First-principles data

1. AlInCdTe₄ in I4̄: SCAN hole mass (harmonic mean over directions) 0.280 m_e
2. AlInEuGe₂ in P3m1: HSE06 (remark: doubtful) density of states within about 0.2 eV of the Fermi level 0.077 states/eV per atom
3. TiSiC₂ in R3m: r2SCAN shear modulus (Hill average) 77.30 GPa, Young's modulus (Hill average) 204.2 GPa, elastic constant C11 359.8 GPa, elastic constant C12 106.9 GPa, elastic constant C13 97.91 GPa
4. Zn₄SrSi₃ in P4/mmm: optB88-vdW density of states within about 0.2 eV of the Fermi level 0.233 states/eV per atom
5. ZnCuTiMg in F4̄3m, at 20 GPa: PBEsol lowest optical phonon at the zone centre (negative if imaginary) 170.4 cm⁻¹
6. hexagonal La2O3 in P-3m1, +3% uniaxial strain along [11-20], other dimensions held: optB88-vdW energy relative to the unstrained cell 9.224 meV/atom, uniaxial stress, positive in tension 5.771 GPa
7. SiO₂ in Cc: PBEsol static dielectric constant 4.0; vs lab value: SiO2 (amorphous, vitreous silica): static permittivity 3.8 (293 K)
8. ordered FeSi₀.₂₅Ge₀.₇₅ in Im3̄m: PET-OMat-S (machine-learned potential) formation energy -0.08 eV/atom
9. MgGeN₂ in Cm: r2SCAN lattice constant a 10.55 Å, lattice constant b 3.149 Å, lattice constant c 5.738 Å, density 4.404 g/cm³, mean distance to the nearest neighbour 1.887 Å, β of the conventional cell 98.56 °; vs lab value: MgGeN2 (Pna21): density 4.41 g/cm³ (X-ray density, X-ray powder diffraction)
10. KHS in P2₁/m, -2.4% biaxial strain in the (001) plane: PBEsol+D3 volume 20.8 Å³/atom
11. ordered Zn₀.₅Cd₀.₅Se in P3m1, 4 + 4 superlattice: r2SCAN calculated band gap 1.16 eV; vs lab value: Zn0.5Cd0.5Se (alloy, F-43m): band gap 2.1 eV (experimental value quoted from Adachi's 2009 compilation)
12. Co₂Ca₂Ge₂C in C2/m: PET-OMat-S (machine-learned potential) formation energy -0.43 eV/atom
13. Ni₂Zr₂Ca in I4/mmm: PET-OMat-S (machine-learned potential) shear modulus (Hill average) 33.32 GPa, Young's modulus (Hill average) 88.29 GPa, elastic constant C11 134.9 GPa, elastic constant C12 62.64 GPa, elastic constant C13 68.45 GPa, elastic constant C33 96.33 GPa
14. AuScTe₂ in R3̄m: BEEF-vdW formation energy -0.72 eV/atom
15. BSi2As in I-42d, at 3 GPa: HSE06 calculated band gap 0.57 eV
16. CaCs₂S₂ in Ibam: PET-OMAD-S (machine-learned potential) (remark: without LO-TO splitting) highest zone-center phonon frequency 306 cm-1
17. Co₈N in Fm3̄m: PBEsol (remark: without LO-TO splitting) highest zone-center phonon frequency 608 cm-1
18. Cd₃BeSeTe₃ in Amm2: MACE-MPA-0 (machine-learned potential) shear modulus (Hill average) 15.69 GPa, Young's modulus (Hill average) 41.98 GPa, highest zone-centre vibration of the computed cell 431.9 cm⁻¹, Poisson's ratio (Hill average) 0.338, longitudinal speed of sound in a polycrystal 3.445 km/s, transverse speed of sound in a polycrystal 1.705 km/s
19. SnCdCu₂SSe₃ in Cm, +3% uniaxial strain along [010]: r2SCAN (remark: doubtful: the gap is so narrow that the bands may be crossed or inverted) calculated band gap 0.02 eV
20. CuPt₅ in P6̄2m: SCAN+rVV10 formation energy -0.01 eV/atom
21. Tl2AsF5 in I4mm: SCAN+rVV10 formation energy -2.06 eV/atom
22. YNi2Ge2 in I4/mmm: HSE06 density of states within about 0.2 eV of the Fermi level 0.450 states/eV per atom
23. TlPtTa in F4̄3m: MS2 formation energy -0.11 eV/atom
24. RhZrLu₂ in P4/mmm: HSE06 volume 22.6 Å³/atom